Th2Fe17 (R-3m): theory against experiment

Net moment. Calculations give 2.232 μB/atom with r2SCAN, 1.149 μB/atom with LDA and 1.513 μB/atom with PBEsol. Measurements give 1.6 μB (saturation moment per atom, powder, 5 K, SQUID magnetometry up to 5.5 T).

Volume. Calculations give 12.71 Å³/atom with PBEsol, 13.91 Å³/atom with MACE-MPA-0 (machine-learned potential) and 14.12 Å³/atom with r2SCAN. Measurements give 13.95 Å³/atom (diffraction).

Lattice constant a. Calculations give 8.276 Å with PBEsol. Experiment gives 8.565 Å (rhombohedral).

Lattice constant c. Calculations give 12.21 Å with PBEsol. Experiment gives 12.472 Å (powder, X-ray diffraction).